Simulation summary

Calculations on H(i)^{0} in Ru2CaBaO8 in R-3 (supercell size: 36 atoms) with r2SCAN+D3(BJ)-ATM yield a calculated widest gap near the Fermi level of 0.282 eV and a calculated gap between filled and empty levels of 0.282 eV.
Calculations on V(Sc)^{0} in Bi3ScO6 in P2_1/c (supercell size: 40 atoms) with DD-r2SCANH (remark: doubtful) yield a calculated widest gap near the Fermi level of 1.367 eV.
With hybrid DFT (HSE06), we obtain for Sn substituting for P (site 2 of 2) in Ga6P5As in P31m (1 in 15) a calculated widest gap near the Fermi level of 1.379 eV and a calculated gap between filled and empty levels of 0.000 eV.
Calculations on Co substituting for Fe in Ca2FeSbO6 in P21/c (1 in 4) with hybrid DFT (HSE06) (remark: not the ground state) yield a calculated widest gap near the Fermi level of 2.650 eV, a calculated gap between filled and empty levels of 2.650 eV, a net spin moment of the cell of 19 μB and a largest spin moment on one atom of 4.192 μB.
Calculations on F(O) in MnMgC2O6 in R-3 (1 of 18 replaced) with DFT (r2SCAN) yield a calculated widest gap near the Fermi level of 2.652 eV and a calculated gap between filled and empty levels of 2.652 eV.
With hybrid DFT (HSE06), we obtain for Y(La) in RuLaBa2O6 in R-3 (1 of 4 replaced) (remark: not the ground state) a calculated widest gap near the Fermi level of 2.114 eV, a calculated gap between filled and empty levels of 2.114 eV, a net spin moment of the cell of 12 μB and a largest spin moment on one atom of 1.904 μB.
As measured, undoped CuGeO3 (orthorhombic chain germanate, Pmma) has a band gap of 3.5 eV (optical absorption). With r2SCANh, we obtain for Ru(Ge) in orthorhombic copper germanate (Ru doping level: 12.5%) (remark: not the ground state) a calculated widest gap near the Fermi level of 1.593 eV, a calculated gap between filled and empty levels of 1.593 eV, a net spin moment of the cell of 8 μB and a largest spin moment on one atom of 0.757 μB.
With DFT (r2SCAN), we obtain for AlGa2Sb3 in P31m a calculated widest gap near the Fermi level of 0.475 eV and a calculated gap between filled and empty levels of 0.475 eV.
In experiments on undoped Al2O3 (sapphire, R-3c), the band gap is 9.25 eV. With PBEsol+D3(BJ), we obtain for V(O)^{0} (3-fold site) in alumina (Al2O3) in Cm (supercell size: 30 atoms) a calculated widest gap near the Fermi level of 3.843 eV and a calculated gap between filled and empty levels of 3.843 eV.
Calculations on Nb4Co5Sb5 in I-4 with B3PW91 yield a calculated widest gap near the Fermi level of 1.971 eV and a calculated gap between filled and empty levels of 1.971 eV.
With DFT-PBEsol, we obtain for Cu(Zn) (4-fold site) in Zn3LaN3 in P6_3/mmc (1 of 18 replaced) a calculated widest gap near the Fermi level of 0.809 eV and a calculated gap between filled and empty levels of 0.000 eV.
Calculations on As(S) in ordered CdS0.25Se0.75 in Pmm2 (1 of 4 replaced) with hybrid DFT (HSE06) yield a calculated widest gap near the Fermi level of 1.249 eV and a calculated gap between filled and empty levels of 0.000 eV.
When undoped ZnSe0.5Te0.5 (alloy, F-43m) is measured, the band gap is 2.3 eV. Calculations on a neutral Te vacancy (site 1 of 3) in Zn2SeTe in Cm (36-atom cell) with DFT (r2SCAN) yield a calculated widest gap near the Fermi level of 1.407 eV and a calculated gap between filled and empty levels of 1.407 eV.
With r2SCAN+D3(BJ), we obtain for Bi(Se) (site 1 of 2) in selenium disulfide (SeS2) in P1 (1 of 12 replaced) a calculated widest gap near the Fermi level of 0.766 eV and a calculated gap between filled and empty levels of 0.766 eV.
Calculations on NbCu3S2Te2 in Cmm2 with hybrid DFT (HSE06) yield a calculated widest gap near the Fermi level of 1.701 eV and a calculated gap between filled and empty levels of 1.701 eV.
Calculations on a neutral N vacancy (site 4 of 4) in Y2InAlN4 in Pm (32-atom cell) with hybrid DFT (HSE06) yield a calculated widest gap near the Fermi level of 0.886 eV, a calculated gap between filled and empty levels of 0.594 eV, a net spin moment of the cell of 1 μB and a largest spin moment on one atom of 0.134 μB.
Measurements on undoped WS2 (2H, P63/mmc) find a band gap of 1.4 eV (bulk, indirect). With HSE06+D3(BJ), we obtain for C(S) in 2H-tungsten disulfide (1 of 16 replaced) a calculated widest gap near the Fermi level of 0.450 eV and a calculated gap between filled and empty levels of 0.450 eV.
Calculations on Zn3CdSTe3 in Pm with DD-r2SCANH yield a calculated widest gap near the Fermi level of 2.024 eV and a calculated gap between filled and empty levels of 2.024 eV.
With ωB97X, we obtain for V(Ti)^{0} in Ti2PbBaO6 in Amm2 (supercell size: 30 atoms) (remark: doubtful) a calculated widest gap near the Fermi level of 5.798 eV.
With hybrid DFT (HSE06), we obtain for V(Al)^{0} in AlGa2P3 in Cc (supercell size: 48 atoms) a calculated widest gap near the Fermi level of 1.242 eV, a calculated gap between filled and empty levels of 0.280 eV and a largest spin moment on one atom of 0.410 μB.
With M11, we obtain for Ga3Al4P6As in R3m a calculated widest gap near the Fermi level of 6.153 eV and a calculated gap between filled and empty levels of 6.153 eV.
Calculations on Se substituting for Cl in Cs2TlTiCl6 in R-3 (1 in 18) with TASK yield a calculated widest gap near the Fermi level of 1.661 eV and a calculated gap between filled and empty levels of 0.721 eV.
Calculations on As(P) in Mg2BaP2O8 in R-3 (As doping level: 25%) with evGW0@r2SCAN yield a calculated widest gap near the Fermi level of 8.290 eV and a calculated gap between filled and empty levels of 8.290 eV.
In the lab, MgGeN2 (Pna21) shows a band gap of 4.28 eV (film, optical transmittance). Calculations on Se(Mg) in wurtzite-derived magnesium germanium nitride (1 of 8 replaced) with DSH yield a calculated widest gap near the Fermi level of 3.404 eV and a calculated gap between filled and empty levels of 3.404 eV.